Simulation summary

1. tetragonal Zn2SSe [P-4m2]: HSE06 hybrid DFT calculated smallest direct gap 2.648 eV
2. rhombohedral Sn3GeTe4 [R3m], ε_biax = -1.2% in the (10-10) plane: DFT (PBEsol) energy relative to the unstrained cell 1.774 meV/atom, mean in-plane stress, positive in tension -0.766 GPa
3. trigonal zinc(II) sulfide [P3m1]: DFT (PBE) hole mass (harmonic mean over directions) 0.380 m_e; vs measured: ZnS (phase not stated): hole mass = 0.57 m_e (average weighted mass)
4. ZrNbC2 [P4/mmm]: DFT (PBEsol) volume 12 Å³ per atom
5. hexagonal TaNbCo6 [P-6m2], uniaxial strain ∥ [11-20]: +1.5%: DFT (PBE) volume 12 Å³ per atom
6. TiTaW2Mo4 [R-3m]: DFT (PBEsol) density of states within about 0.2 eV of the Fermi level 0.612 states/eV per atom
7. Ga2AlN3 [P3m1]: GW (G0W0 from PBE) calculated smallest direct gap 3.382 eV; vs measured: Ga2AlN3 (alloy, P63mc): band gap = 4.09 eV (film, photoluminescence peak)
8. monoclinic Nb2TiWS8 [Cm]: r2SCAN meta-GGA density of states within about 0.4 eV of the Fermi level 0.339 states/eV per atom